Simulation summary

[PBEsol] Ga₂Cr₅C₃ (No. 166): volume = 10.3 Å3/atom
[r²SCAN] TiRu2Ni (P4/mmm): volume = 13.2 Å3/atom
[PET-OMat-S (machine-learned potential)] Ga₂Mn (No. 139): volume = 13.7 Å3/atom
[PBEsol] Cu₂AgRu (No. 10), +2.4% isotropic strain within the (001) plane: volume = 13.7 Å3/atom
[r²SCAN] 2H-TaLiSe₂ (No. 194): volume = 18.1 Å3/atom
[PBEsol] cubic trisilicon tetranitride, +0.8% [110] uniaxial strain: volume = 8.3 Å3/atom [experimental value: unstrained Si3N4 (P63/m): volume = 10.39 Å³/atom (150 K, diffraction)]
[PET-OMAD-S (machine-learned potential)] NiSe2 (C2/m), +2.4% biaxial strain in the (001) plane: volume = 17.5 Å3/atom [experimental value: unstrained NiSe2 (Pa-3): volume = 17.67 Å³/atom (diffraction)]
[HSE06] MgLaPt2Al2 (P-3m1): volume = 19.7 Å3/atom
[r²SCAN] AlCoCuMn (No. 216): volume = 12.5 Å3/atom
[PBEsol] Pd₈Mn (No. 139), ferromagnetic (001) planes stacked antiferromagnetically: volume = 14.4 Å3/atom
[MACE-MPA-0 (machine-learned potential)] MnIr (No. 123): volume = 13.7 Å3/atom [experimental value: volume = 13.53 Å³/atom (diffraction)]
[r²SCAN] CoFeBi2O8 (Cmmm): volume = 11.6 Å3/atom
[r²SCAN] Sn₂SeO₅ (No. 114): volume = 17.9 Å3/atom
[EAM (force field)] PdCu2Al3 (P4/mmm) (remark: doubtful: it relaxed to a cell whose proportions differ from the given one's by over 8%): volume = 15.2 Å3/atom
[r²SCAN] CuAl2-type iron digermanide, -0.75% [001] uniaxial strain: volume = 14.3 Å3/atom
[rev-vdW-DF2] Sn₂VSe₆ (No. 12): volume = 24.1 Å3/atom